1. YSc2Al3N6 (space group #8): DFT (LDA) hole effective mass (harmonic mean over directions) 0.510 mₑ
2. body-centered cubic Ti: DFT (PBE) volume 17.3 A^3/atom [experimental value: volume = 17.68 Å³/atom (298 K, diffraction)]
3. Bi2S3 (space group R-3m): PET-OMat-S+D3(BJ) (machine-learned potential) Voigt–Reuss–Hill shear modulus 19.10 GPa, Young's modulus (Voigt–Reuss–Hill average) 48.61 GPa, elastic modulus C11 83.30 GPa, elastic modulus C12 26.98 GPa, elastic modulus C13 21.25 GPa, elastic modulus C33 39.14 GPa [experimental value: Bi2S3 (Pnma): Young's modulus = 41.5 GPa]
4. MgZnSn2O6 (space group #146): DFT (PBE) theoretical Eg 1.61 eV
5. Zr2GeSiTe8 (space group #47): DFT (PBEsol) E_f -0.23 eV/atom
6. Ge2Sb2Se5 (space group #8), ε_biax = +0.8% in the (010) plane: DFT (PBEsol) volume 25.5 A^3/atom
7. SbAlAs2 (space group #156): DFT (PBE) (remark: without LO-TO splitting) highest-frequency Γ mode without LO–TO splitting 237 cm⁻¹
8. Cu2AlGaS4 (space group I-4): DFT (PBEsol) D_calc 3.974 g/cm^3, average nearest-neighbor distance 2.280 Å, a-axis length 5.291 Å, c-axis length 10.51 Å, mean distance d_avg of the 4 nearest atoms from the Al site 2.273 Å
9. GeHf2O6 (space group #21), under biaxial strain of +1.5% in the (100) plane, other dimensions fixed: DFT (PBE) average nearest-neighbor distance 1.852 Å, shortest Ge nearest-neighbour distance 1.770 Å, d_max from Ge to its first coordination shell 1.770 Å
10. MgCd3Zn3Se7 (space group R3m), +4.5% biaxial strain in the (0001) plane, other dimensions held: DFT (PBEsol) average nearest-neighbor distance 2.564 Å, shortest Cd nearest-neighbour distance 2.669 Å, d_max from Cd to its first coordination shell 2.682 Å
11. Li3Ga2 (space group #166), keeping the Li3Al2 lattice: DFT (PBEsol) density of electronic states g(E) within roughly 0.2 eV on either side of the Fermi level 0.195 states/eV per atom
12. Pb4SSeTe2 (space group #25): DFT (PBE) wavenumber of the lowest-lying optical phonon at the Brillouin zone centre (negative if imaginary) -75.22 cm⁻¹
13. MgZnO2 (space group #156), P3m1 ordered phase, 50% dissimilar pairs: DFT (PBE) volume 12.3 A^3/atom
14. Ga4AlN5 (space group I-4m2), -0.75% biaxial strain in the (100) plane: DFT (PBE) volume 11.4 A^3/atom
15. MgHgSeTe (space group #25): DFT (PBEsol) E_f -0.58 eV/atom
16. SrPbZr2O6 (space group Pmm2), -1.2% uniaxial strain along [010]: DFT (PBE) energy relative to the unstrained structure 1.309 meV per atom, uniaxial stress σ (positive in tension) -2.207 GPa
17. Ge2In2O5 (space group #164): HSE06@PBE theoretical Eg 1.07 eV
18. ZrSi5N8 (space group #6): rev-vdW-DF2 hole effective mass (harmonic mean over directions) 1.165 mₑ
19. Ga4SeS5, sheet: DFT (PBE) a-axis length 3.570 Å
20. Ta2TiVC4 (space group #10), ε_biax = -1% in the (010) plane: PET-OMAD-S (machine-learned potential) volume 10.0 A^3/atom
21. HfMo2CN2 (space group P3m1): DFT (PBE) density of electronic states g(E) within roughly 0.2 eV on either side of the Fermi level 0.514 states/eV per atom
22. 1T-SnSSe: PET-MAD-S 1.6+D3(BJ) (machine-learned potential) volume 24.4 A^3/atom
23. γ-Ni: DFT (PBE) volume 10.9 A^3/atom [experimental value: volume = 10.94 Å³/atom (293 K, diffraction)]
24. 1T-VS2 (space group #164), keeping the VSe2 lattice: DFT (LDA) magnetization M 0.00 μB per atom